DFT results

Compound & Symmetry & Case & Functional & Remark & Result & lab value \\
\hline
orthorhombic BN & Fmm2 & two-dimensional structure, 1 layer & optB88-vdW & - & cleaving energy 0.5 J m-2 & - \\
rhombohedral Sb2Se2Te & R3m & two-dimensional structure, 1 layer & PBE+D3(BJ) & - & cleaving energy 0.5 J m-2 & - \\
AlCl3 & - & aluminum-site germanium (Ge_Al) in a sheet, 12.5% Ge & BLYP & - & ionization potential 6.5 eV & - \\
rhombohedral PbSnSTe(11-20) surface & R3m & 6.5 Å film & HSE06 & - & computed minimum vertical band gap 0.840 eV & - \\
orthorhombic PtNiGeSi(100) surface & Pmn2_1 & 7.1 Å film & PBEsol & - & electronic DOS in a window of about ±0.2 eV centered on the Fermi energy 0.439 states/eV per atom & - \\
Al3BAs4 & R3m & (11-20) surface, 3.8 Å film & HSE06 & - & computed E_g 2.2 eV & - \\
KInS2 & R-3m & (11-20) surface, 7.9 Å film & r²SCAN+rVV10 & - & computed E_g 2.9 eV & - \\
orthorhombic CoNiSi(100) surface & Pmn2_1 & 7.4 Å film & PET-OMat-S (machine-learned potential) & - & surface energy 2.2 J m-2 & - \\
monoclinic BiBr3 & C2/m & two-dimensional structure, 2 layers & LDA & - & CBM depth below vacuum 4.3 eV & - \\
rhombohedral Sc2CO(10-10) surface & R-3m & 4.6 Å film & r²SCAN & - & nearest-neighbor distance averaged over all atoms 2.072 Å; separation of the film's two opposite outermost atomic planes 4.715 Å; separation of the closest pair of atoms 2.009 Å & - \\
tetragonal CoNi2S4 & I4_1/amd & neutral sulfur vacancy defect (Vac_S), 28-atom cell & LDA & doubtful: the average over energy may be far from the value at the Fermi level itself, and can even change the other way & electronic DOS in a window of about ±0.4 eV centered on the Fermi energy 0.545 states/eV per atom & - \\
orthorhombic In3GaSb2P2 & Amm2 & - & PBE+D3(BJ) & - & Γ-point frequency of the computational cell's topmost phonon branch 302.0 cm^-1; alloy formation enthalpy from the Amm2 parent compounds In3GaSb4 and In3GaP4 55.67 meV atom⁻¹ & - \\
tetragonal HfZrSiGeO8 & I-4m2 & - & PBE & - & computed E_g 4.4 eV & - \\
hexagonal LaNbGe3 & P6_3/mmc & - & PBEsol & - & Debye temperature derived from elastic moduli 364.9 K & - \\
Cd3SeTe2 & P31m & - & PET-OMat-S+D3(BJ) (machine-learned potential) & - & formation enthalpy -0.4 eV per atom & - \\
monoclinic LaTaO4 & P21/c & (001) surface, 11.4 Å film & LDA & - & surface energy 1.1 J m-2 & - \\
L11 NiCu & R-3m & - & RPBE & - & Fermi-surface average of v_F 3.584 10⁵ m/s; largest local magnetic moment (spin contribution) 0.157 μB & - \\
rock-salt NaCl & Fm-3m & (001) surface, 8.4 Å film & PBE0@PBE & - & computed E_g 7.1 eV & bulk NaCl (rock-salt, Fm-3m): band gap = 8.5 eV (approximate) \\
rhombohedral AuCrS2(11-20) surface & R-3m & 3.6 Å film & PBE & - & magnetic moment 0.8 μB/atom & - \\
sinoite (Si2N2O) & - & - & CHGNet 0.3.0 (machine-learned potential) & - & volume per atom 12 Å3/atom & volume = 11.82 Å³/atom (diffraction) \\
orthorhombic Sb2Se3 & Pnma & - & PBE0@PBE & - & computed minimum vertical band gap 1.890 eV & smallest direct gap = 1.17 eV (orthorhombic, 298 K) \\
hexagonal Li3P & - & lithium-site cadmium (Cd_Li) (9-fold site), under +2% of biaxial strain in the (0001) plane, 1 in 54 & PBEsol & - & a 4.314 Å; lattice parameter c 7.498 Å; average distance from the dopant site to its 9 nearest neighbors 2.787 Å; per-atom volume change ΔV/V_0 0.021 % & - \\
hexagonal NaBaPdH3 & P6_3/mmc & - & HSE06@PBE & - & computed E_g 2.4 eV & - \\
monoclinic Pt3S2Se4 & C2/m & - & PBE+D3(BJ) & - & mean interlayer spacing ⟨d⟩ 4.812 Å & - \\
R8 Ge(11-20) surface & R-3 & 6.2 Å film, hydrogen-capped & PBE & - & ionization potential 4.8 eV & - \\
tetra-auricupride (AuCu) & - & - & PBE & doubtful: it includes the strain energy of another functional's geometry & formation enthalpy 0.0 eV per atom & formation enthalpy = -18 kJ/mol (at 320 K, by liquid tin solution calorimetry) \\
InAlO3 & C2/m & (100) surface, 6.4 Å film & LDA & doubtful: it includes the strain energy of another functional's geometry & surface energy 0.7 J m-2 & - \\
orthorhombic AgCuAl4 & Cmme & - & PBEsol & - & crystal density 4.841 g cm⁻³; nearest-neighbor distance averaged over all atoms 2.576 Å; a 5.094 Å; lattice parameter b 8.623 Å; lattice parameter c 8.725 Å; mean separation ⟨d⟩ between silver and its 10 closest neighbors 2.692 Å & - \\
half-Heusler TiPtGe(110) surface & - & 6.4 Å film & PBE & - & work function Φ 4.3 eV & - \\
monoclinic CdZn4S5 & Cm & neutral zinc vacancy defect (Vac_Zn) (site 4 of 4), 30-atom cell & vdW-DF-cx & doubtful: the moment doesn't fit the electron count, so bands are partly filled on this k-mesh & net spin magnetization integrated over the cell 0.872 μB; largest local magnetic moment (spin contribution) 0.197 μB & - \\
monoclinic Ga4AlAs5 & Cm & neutral gallium vacancy defect (Vac_Ga) (site 1 of 4), 30-atom cell, from the pure elements & MACE-MPA-0 (machine-learned potential) & - & ΔE_f 2.4 eV & - \\
hexagonal HfNi2Sb & P6_3/mmc & - & PBEsol & - & computed E_g 0.0 eV & - \\